{"compound": "rock-salt CaS", "space_group": "Fm-3m", "system": "-0.8% equibiaxial strain in (111)", "method": "DFT (PBEsol)", "lattice parameter along the a axis [angstrom]": 5.613, "volumetric mass density [g/cm^3]": 2.710, "average nearest-neighbour interatomic distance [angstrom]": 2.806, "d_min(S–first shell) [angstrom]": 2.806, "maximum distance from S to its first-shell neighbors [angstrom]": 2.806, "lattice strain perpendicular to the (111) planes [%]": 0.584, "lab value": "unstrained CaS (Fm-3m): a = 5.695 Å (powder, 298 K); unstrained CaS (cubic, Fm-3m): density 2.59 g/cm³ (298 K)"}